DFT results

compound, symmetry, case, functional, remark, result, experimental value
Pb2Bi2S3Po2, P-3m1, "neutral Po interstitial, 36-atom cell", DFT (LDA), doubtful, total spin magnetic moment of the cell 0.424 Bohr magnetons; maximum local spin moment 0.167 Bohr magnetons, -
TiNi4, I4/m, "(110) surface, 15.9 Å film", DFT-HSE06, -, workfunction 4.14 eV, -
AlB2-type MnB2, P6/mmm, -, DFT (LDA), -, "near-Fermi-level density of states (DOS, window half-width ≈ 0.4 eV) 0.295 states/eV per atom; maximum local spin moment 2.316 Bohr magnetons", "ordered moment = 2.6 μB (for Mn, by neutron diffraction)"
TaIrRh, P63/mmc, "(10-10) facet, d_slab = 7.6 Å", DFT-PBEsol, -, workfunction 3.97 eV, -
ordered Sc0.25Ga0.25Al0.5N, Cmmm, "neutral vacancy on the scandium sublattice, calculated in a cell of 32 atoms", SCAN+rVV10, -, total spin magnetic moment of the cell 2.953 Bohr magnetons; maximum local spin moment 0.347 Bohr magnetons, -
ordered YCd0.5Mg0.25Zn0.25AsO, I-42m, -, SevenNet-0 (machine-learned potential), -, aggregate shear-wave velocity V_S 2.028 km s⁻¹; Θ_D (elastic) 254.5 K, -
Ta4VC4, I4/m, -, DFT-r2SCAN, -, "near-Fermi-level density of states (DOS, window half-width ≈ 0.4 eV) 0.370 states/eV per atom", -
Rb2PdF3Cl, Amm2, "(110) facet, d_slab = 8.9 Å", DFT-HSE06, -, theoretical minimum direct energy gap 3.583 eV, -
K2NaMnCl6, I4/m, "neutral potassium self-interstitial, calculated in a cell of 30 atoms", DFT (LDA), -, total spin magnetic moment of the cell 13 Bohr magnetons; maximum local spin moment 4.499 Bohr magnetons, -
Ag4SbSe4, C2/m, "(110) facet, d_slab = 11.0 Å", DFT-HSE06, -, theoretical band gap 0.00 eV, -
LaZnGe, I-4m2, -, DFT-PBEsol, -, "near-Fermi-level density of states (DOS, window half-width ≈ 0.4 eV) 0.554 states/eV per atom; Hill shear modulus 55.21 GPa; Hill-averaged Young's modulus 133.9 GPa; Poisson's ratio (Hill) 0.213; polycrystalline P-wave velocity 4.692 km s⁻¹; aggregate shear-wave velocity V_S 2.834 km s⁻¹", -
Sc2CS, R-3m, "neutral vacancy on the carbon sublattice, calculated in a cell of 28 atoms", DFT-r2SCAN, -, "avg. 1NN radial relaxation around the defect (+ outward, − inward) 0.144 Å; max. displacement of host atoms 0.148 Å", -